How well do first-principles methods describe AgAlS2 (P3m1)?

Lattice constant a. In the lab it is 3.5 Å (diffraction). Calculations give 3.496 Å with DFT (PBEsol), 3.517 Å with DFT (r2SCAN) and 3.519 Å with hybrid DFT (HSE06).

Lattice constant c. In the lab it is 6.84 Å (diffraction). Calculations give 6.754 Å with DFT (PBEsol), 6.852 Å with DFT (r2SCAN) and 6.858 Å with hybrid DFT (HSE06).

Volume. Measurements give 18.14 Å³/atom (diffraction). Calculations give 17.4 Å³/atom with DFT (LDA), 17.87 Å³/atom with DFT (PBEsol), 18.35 Å³/atom with hybrid DFT (HSE06), 18.46 Å³/atom with TPSS, 18.76 Å³/atom with optB88-vdW, 18.34 Å³/atom with r2SCAN-L, 17.92 Å³/atom with AM05, 18.07 Å³/atom with MACE-MPA-0+D3(BJ) (machine-learned potential), 17.52 Å³/atom with PBEsol+D3(BJ), 18.35 Å³/atom with DFT (r2SCAN), 18.3 Å³/atom with vdW-DF3-opt2, 18.64 Å³/atom with CAM-B3LYP, 18.02 Å³/atom with OFR2 and 18.65 Å³/atom with DFT (PBE).